DFT results

formula & space group & case & functional & volume [Å³/atom] & experiment \\
\hline
C5H5Br2N & Pca21 & at 3 GPa & HSE06+D3(BJ) & 11 & C5H5Br2N (Pca21) at ambient pressure: volume = 13.58 Å³/atom (297 K, diffraction) \\
Ag$_{2}$CuAsO$_{4}$ & P1, #1 & - & PBEsol & 13 & - \\
MoWC$_{2}$ & P-6m2, #187 & - & MACE-MPA-0 (machine-learned potential) & 10 & - \\
KRuBi$_{2}$O$_{6}$ & R3, #146 & (0001) biaxial strain, ε = -1.2% & PBEsol & 15 & - \\
La$_{4}$RhAg$_{2}$In & R-3m, #166 & (0001) biaxial strain, ε = +1% & PBEsol & 26 & - \\
titanium sesquioxide (Ti$_{2}$O$_{3}$) & Ia-3, #206 & - & vdW-DF-C09 & 11 & Ti2O3 (R-3c): volume = 10.53 Å³/atom (diffraction) \\
CsPbBr3 & P4/mbm & -2% uniaxial strain along [001] & r2SCAN & 40 & unstrained CsPbBr3 (Pnma): volume = 39.83 Å³/atom (diffraction) \\
C$_{10}$Cl$_{4}$N$_{4}$S$_{4}$ & P2$_{1}$/c, #14 & - & rVV10 & 17 & - \\
NiAs-type titanium(II) selenide & - & - & r2SCAN+SOC & 17 & volume = 17.06 Å³/atom (diffraction) \\
Au$_{2}$SnBi & Pmmn, #59 & - & PET-OMat-S (machine-learned potential) & 25 & - \\
HfSnTe₄ & P3̄m1, trigonal & at a pressure of 8 GPa & BEEF-vdW & 27 & - \\
Cd$_{3}$PtGa$_{3}$Ge$_{2}$ & P-62m, #189 & - & LAK & 20 & - \\
C$_{16}$H$_{24}$B$_{2}$P$_{2}$ & P-1, #2 & P = 0.5 GPa & r2SCAN+D3(BJ) & 9 & C16H24B2P2 (P-1) at ambient pressure: volume = 9.55 Å³/atom (99 K, diffraction) \\
BaPdZn$_{3}$ & Pm-3m, #221 & P = 4 GPa & r2SCAN & 22 & - \\
IrCu$_{4}$Ag & P3m1, #156 & - & LDA & 13 & - \\
TaW$_{5}$Mo & Fmm2, #42 & - & GAM & 16 & - \\